{"compound": "C6H18SSi2", "space_group": "C2/c", "system": "at 4 gigapascals", "method": "EV93", "calculated lowest direct bandgap [eV]": 5.780}
{"compound": "C6H2B2Cl2Se4", "space_group": "P-1", "system": "under biaxial strain of -3% in the (001) plane", "method": "r2SCAN+D3(BJ)", "calculated lowest direct bandgap [eV]": 3.153}
{"compound": "Mo2SSe2Te", "space_group": "P3m1", "method": "LDA+SOC", "calculated lowest direct bandgap [eV]": 0.586}
{"compound": "BaCa3Se4", "space_group": "Cmmm", "method": "mBJ", "calculated lowest direct bandgap [eV]": 2.808}
{"compound": "Cl3Li3MoO3", "space_group": "R3", "method": "WC", "calculated lowest direct bandgap [eV]": 2.655}
{"compound": "Cl2O2Se", "space_group": "Fdd2", "method": "HSE06+D3(BJ)", "calculated lowest direct bandgap [eV]": 4.350}
{"compound": "O4PtSi2", "space_group": "P21/c", "system": "-3% [100] uniaxial strain", "method": "LAK", "calculated lowest direct bandgap [eV]": 1.490}
{"compound": "AlBaLaO4", "space_group": "Imma", "method": "WC", "calculated lowest direct bandgap [eV]": 2.057}
{"compound": "Y2ScAlO6", "space_group": "R-3", "method": "DFT (LDA)", "calculated lowest direct bandgap [eV]": 4.330}
{"compound": "Cu2Se5Sr2Zr", "space_group": "C2/m", "method": "DFT-HSE06", "calculated lowest direct bandgap [eV]": 0.906}
{"compound": "HfS3Se3Zr2", "space_group": "Cm", "system": "under biaxial strain of +0.8% in the (001) plane", "method": "r2SCAN+D3(BJ)", "calculated lowest direct bandgap [eV]": 1.196}
{"compound": "BiInO3", "space_group": "Pcca", "method": "DD-r2SCANH", "calculated lowest direct bandgap [eV]": 3.093}
{"compound": "Pb7S5Se2", "space_group": "C2/m", "method": "DFT-HSE06", "calculated lowest direct bandgap [eV]": 0.842}
{"compound": "ZrSeTe", "space_group": "I212121", "method": "M06-2X", "calculated lowest direct bandgap [eV]": 4.191, "median ħω of optical transitions [eV]": 6.881}
{"compound": "Mg3HgZn4Te8", "space_group": "P3m1", "method": "M05-2X", "calculated lowest direct bandgap [eV]": 3.982}
{"compound": "CsScTe2", "space_group": "Ama2", "system": "constrained to the CsAlTe2 lattice", "method": "DFT-HSE06", "calculated lowest direct bandgap [eV]": 2.223}
{"compound": "O6ScY3", "space_group": "R-3", "system": "under biaxial strain of +2.25% in the (10-10) plane", "method": "AM05", "calculated lowest direct bandgap [eV]": 4.437}
{"compound": "TeZn", "space_group": "Pnma", "system": "at 0.5 gigapascals", "measured": "TeZn (zinc blende, F-43m) at ambient pressure: band gap 2.25 eV", "method": "DFT-PBEsol", "calculated lowest direct bandgap [eV]": 1.413}
{"compound": "NaO2Y", "space_group": "P63/mmc", "system": "at 10 gigapascals", "method": "DFT-PBEsol", "calculated lowest direct bandgap [eV]": 4.420}
{"compound": "Cs2F6NNa", "space_group": "Fm-3m", "system": "at 3 gigapascals", "method": "rev-vdW-DF2", "calculated lowest direct bandgap [eV]": 2.890}
{"compound": "Al8As5PSb2", "space_group": "R3m", "system": "under biaxial strain of -1% in the (11-20) plane", "method": "DFT-r2SCAN", "calculated lowest direct bandgap [eV]": 1.043}
{"compound": "LaO3Y", "space_group": "P-6m2", "system": "+1.6% biaxial strain in (0001), no Poisson relaxation", "method": "RS-DDH", "calculated lowest direct bandgap [eV]": 4.436}
{"compound": "CaZnOTe", "space_group": "P63mc", "method": "GW (G0W0@PBEsol)", "calculated lowest direct bandgap [eV]": 2.615}
{"compound": "Li10P2Se12Si", "space_group": "P42mc", "system": "-1% [100] uniaxial strain", "method": "DFT-HSE06", "calculated lowest direct bandgap [eV]": 2.550, "strain energy Es [meV atom⁻¹]": 0.189, "axial stress under uniaxial loading (tensile positive) [GPa]": -0.268}
{"compound": "InGaZnO4", "space_group": "R3m", "system": "+1% biaxial strain in the (10-10) plane", "measured": "unstrained InGaZnO4 (R-3m): band gap 3.27 eV (powder, optical gap)", "method": "mBJ", "calculated lowest direct bandgap [eV]": 2.866}
{"compound": "P5SbSr6", "space_group": "P31m", "system": "constrained to the Ca6SbP5 lattice", "method": "r2SCAN+D3(BJ)", "calculated lowest direct bandgap [eV]": 1.339}
{"compound": "C5H4N2O2", "space_group": "P21/m", "method": "r2SCAN+D3(BJ)-ATM", "calculated lowest direct bandgap [eV]": 3.138}
{"compound": "Ba2GaInO5", "space_group": "Cm", "system": "under biaxial strain of +1% in the (001) plane", "method": "CAM-B3LYP", "calculated lowest direct bandgap [eV]": 6.652}
{"compound": "BrF4NO", "space_group": "I4cm", "system": "at 1 gigapascals", "method": "r2SCAN+D3(BJ)", "calculated lowest direct bandgap [eV]": 1.887}
{"compound": "CrO2Cl2", "space_group": "P21", "system": "at 1 GPa", "method": "LC-ωPBE", "calculated lowest direct bandgap [eV]": 8.914}
{"compound": "C3H5N9", "space_group": "P-1", "system": "-2% biaxial strain in the (001) plane", "method": "DFT (LDA)", "calculated lowest direct bandgap [eV]": 3.376}
{"compound": "ilmenite-type LiNbO3", "system": "+1.5% [1-100] uniaxial strain", "measured": "unstrained LiNbO3 (R3c): smallest direct gap 4.0 eV (single crystal, 298 K, direct transition)", "method": "vdW-DF-cx", "calculated lowest direct bandgap [eV]": 3.939}